Task: estimate the HSE06@PBE result for orthorhombic Zn2CdO3 (No. 36) (+2% (001) biaxial strain).
Answer: calculated Eg^dir 1.834 eV

Q: What does PET-OMat-S (machine-learned potential) give for Mn3RhN (Pm-3m)?
A: The lowest optical phonon frequency at Γ (imaginary shown as negative) is 124.2 cm-1.

Q: What does rVV10 give for monoclinic SnReS2Se2 (No. 8)?
A: The mean density of states in a window of roughly ±0.2 eV centred on EF is 0.485 states/eV per atom and the spin polarization near the Fermi level is 30.10 %.

Task: estimate the PBEsol result for tetragonal Li3Cr2Zn3 (No. 99).
Answer: mean density of states in a window of roughly ±0.2 eV centred on EF 0.525 states/eV per atom, spin polarization near the Fermi level -13.41 % and largest on-site spin moment 3.401 Bohr magnetons

Task: estimate the PBE result for cubic BaSrHf2O6 (No. 225) (-2.4% (001) biaxial strain).
Answer: total energy per atom referenced to zero strain 21.61 meV atom⁻¹ and mean in-plane normal stress in the tension-positive convention -10.21 GPa

Task: estimate the r2SCANh result for monoclinic Si (No. 12) ((001) plane strained biaxially by +1.6%, remaining dimensions unchanged) (remark: doubtful: the step to a band edge, which was taken from another method's bands, may not hold here).
Answer: calculated bandgap energy 0.8 eV
As measured, unstrained Si (phase not stated) has a band gap of 1.12 eV (indirect, intrinsic).

Q: What does WC give for KNbO3 (P4mm) (remark: doubtful: it includes the strain energy of another functional's geometry)?
A: The energy relative to the Amm2 phase is 2.29 meV atom⁻¹.

Task: estimate the PBEsol result for 211 MAX phase Nb2AlC (+1% (11-20) biaxial strain).
Answer: volume per atom 15 Å³ per atom

Q: What does PBE give for B20 CoSi (No. 198) (+1.5% (111) biaxial strain)?
A: The total energy per atom referenced to zero strain is 5.980 meV atom⁻¹ and the mean in-plane normal stress in the tension-positive convention is 5.931 GPa.

Q: What does PET-MAD-S 1.6+D3(BJ) (machine-learned potential) give for orthorhombic WMo3Se8 (No. 44) (+1.6% (010) biaxial strain)?
A: The volume per atom is 21 Å³ per atom.

Q: What does PBE give for tetragonal PbPdF4 (No. 140)?
A: The crystal density is 6.603 g cm⁻³, the mean nearest-neighbour (NN) spacing is 2.109 angstrom, the lattice parameter a is 5.991 angstrom, the unit-cell edge length c is 10.92 angstrom and the mean Pb-site bond distance (CN = 8) is 2.583 angstrom.
Experiment gives it a density of 6.92 g/cm³ (KBrF4 type, X-ray) and a = 5.873, c = 10.833 Å (KBrF4 type).

Q: What does PBEsol give for trigonal YGaN2 (No. 156)?
A: The lowest optical phonon frequency at Γ (imaginary shown as negative) is 119.2 cm-1.

Task: estimate the HSE06@PBE result for WSeTe (P63mc).
Answer: calculated Eg^dir 1.785 eV

Q: What does r2SCAN give for Ag3PS4 (Pmn21) (+3.6% biaxial strain in the (001) plane, other dimensions held)?
A: The electron effective mass m* is 0.23 mₑ.

Q: What does PET-OMat-S (machine-learned potential) give for tetragonal TiWAl6 (No. 123)?
A: The bulk modulus is 121 GPa.

Task: estimate the LDA result for cubic CsRbZrCl6 (No. 216) (remark: without LO-TO splitting).
Answer: highest optical phonon frequency at Γ 334 cm-1

Q: What does PET-OMAD-S (machine-learned potential) give for cubic AlP (+3.38% [110]/[001] shear strain) (remark: without LO-TO splitting)?
A: The highest optical phonon frequency at Γ is 435 cm-1.
Experimentally, unstrained AlP (zincblende, F-43m) has a zone-centre TO phonon of 439.4 cm⁻¹ (single crystal).

Q: What does rigid-ion Morse (force field) give for orthorhombic Ba4MgZr5O15 (No. 65)?
A: The volume per atom is 15 Å³ per atom.

Q: What does HSE06@PBE give for rhombohedral SnZnS2 (No. 160) (in the SnZnSe2 lattice)?
A: The calculated Eg^dir is 1.911 eV.

Q: What does PBEsol+U give for trigonal Cd4Mg2S3Se3 (No. 156)?
A: The calculated Eg^dir is 1.003 eV.

Q: What does r2SCAN+D3(BJ) give for CdGeP2 (R3m) (remark: doubtful)?
A: The average Fermi velocity is 3.455 10⁵ m/s.

Q: What does r2SCAN give for orthorhombic Hf2ZrTiO8 (No. 25)?
A: The formation energy from the elements is -3.6 eV/atom.

Task: estimate the PET-OMat-S (machine-learned potential) result for monoclinic In5BSbPAs4 (No. 6).
Answer: formation energy from the elements 0.0 eV/atom

Q: What does PBE+D3 give for fcc Sb (Fm-3m)?
A: The volume per atom is 27 Å³ per atom.
Experimentally, Sb (Fm-3m) has a volume of 24.49 Å³/atom (diffraction).